First-principles data

With WC, we obtain for Y2GeSiO7 in Cm, #8 (uniaxially strained by +2% along [001], zero transverse strain) (remark: doubtful) a hole mass (harmonic mean over directions) of 3.368 m_e.
Calculations on FeNiO2 in C2/m, #12 (+2% isotropic strain within the (100) plane) with revPBE (remark: doubtful) yield a density of states within about 0.4 eV of the Fermi level of 0.821 states/eV per atom.
Calculations on ordered Cd0.5Zn0.5Te in R3m, #160 (-3.6% isotropic strain within the (0001) plane) with PBE+D3 yield a volume of 30.4 Å³ per atom.
Calculations on InAlN2 in P3m1 (-3% uniaxial strain along [0001]) with DFT-HSE06 yield a theoretical smallest direct gap of 1.928 eV. When Al0.5In0.5N (alloy, wurtzite, P63mc) is measured, the optical gap is 2.56 eV (film, sputtered on sapphire, degenerate n-type 10^20-10^21 cm-3, Burstein-Moss shifted).
Calculations on Ge5Si3 in P3m1 (+0.5% uniaxial strain along [11-20]) with PET-OMAD-S (machine-learned potential) yield an energy relative to the unstrained cell of 0.175 meV/atom and a uniaxial stress, positive in tension of 0.548 GPa.
With DFT-PBE, we obtain for AgBS2 in I-42d, #122 a hole mass (harmonic mean over directions) of 0.831 m_e.
With MEAM (force field), we obtain for Co2Cu3 in R-3m, #166 (+0.5% isotropic strain within the (0001) plane) an energy relative to the unstrained cell of 0.516 meV/atom and a mean in-plane stress, positive in tension of 1.412 GPa.
With DFT-PBEsol, we obtain for BaSiN2 in P-6m2 (remark: doubtful: it includes the strain energy of another functional's geometry) a formation energy of 1.09 eV per atom.
Calculations on GeSi2 in C2/m, #12 with DFT (LDA) (remark: without LO-TO splitting) yield a highest zone-center phonon frequency of 510 cm⁻¹.
With DFT (LDA), we obtain for a sheet of germanium(II) selenide (GeSe) an electron affinity of 3.60 eV.
With Stillinger-Weber (force field), we obtain for Cd2ZnSTe2 in Imm2 (-1% biaxial strain in the (001) plane) an energy relative to the unstrained cell of 1.182 meV/atom and a mean in-plane stress, positive in tension of -0.659 GPa.
Calculations on Ba2ZrTiO6 in Pmm2 with DFT-PBEsol yield a volume of 13.7 Å³ per atom.
Calculations on SnCdGe2N4 in Cm, #8 with DFT-PBEsol yield a mean distance from the Cd site to its 3 nearest neighbours of 2.341 Å.
Calculations on CoNi2B3 in C2/m, #12 with PET-OMat-S (machine-learned potential) yield a lowest optical phonon at the zone centre (negative if imaginary) of 135.9 cm⁻¹.
Calculations on zirconium(III) nitride (ZrN) in P63/mmc, #194 with DFT-r2SCAN (remark: without LO-TO splitting) yield a highest zone-center phonon frequency of 623 cm⁻¹.
With DFT-PBEsol, we obtain for Hf2GeSiTe2 in P-4m2, #115 (remark: doubtful) a lattice constant c of 9.192 Å.
With DFT-HSE06, we obtain for TiGeSiO6 in P2 (-3% uniaxial strain along [010]) a theoretical band gap of 6.08 eV.
Calculations on Cu3SSe2 in Cmcm with MACE-MPA-0 (machine-learned potential) yield a lowest optical phonon at the zone centre (negative if imaginary) of 23.76 cm⁻¹.
Calculations on CoMg2 in P-3m1, #164 with DFT-PBE yield a formation energy of 0.23 eV per atom.
With DFT (LDA), we obtain for NaI in Pm-3m a static dielectric constant of 21.7. As measured, NaI (NaCl type, Fm-3m) has a static permittivity of 7.26 (infrared reflectivity oscillator fit).
Calculations on Na2WTlF6 in Fm-3m, #225 with DFT-PBEsol yield a density of 4.555 g/cm³, a mean distance to the nearest neighbour of 2.307 Å, a lattice constant a of 9.281 Å and a mean distance from the Na site to its 12 nearest neighbours of 3.300 Å.
With DFT-PBE, we obtain for rock-salt AgCl in Fm-3m a mean electronic relative permittivity of 4.982, a long-wavelength refractive index (mean over directions) of 2.232 and a birefringence (extraordinary less ordinary index) of 0.000. Experiment gives AgCl (Fm-3m) an electronic permittivity of 4 and a refractive index of 2.071 (chlorargyrite, at 589 nm).
With DFT-PBEsol, we obtain for ordered In0.25Ga0.75P in P-4m2, #115 a formation energy of -0.34 eV per atom.
With DFT-PBEsol, we obtain for cristobalite-type boron orthophosphate in I-4, #82 (-0.5% axial strain in the [100] direction) a theoretical smallest direct gap of 7.731 eV.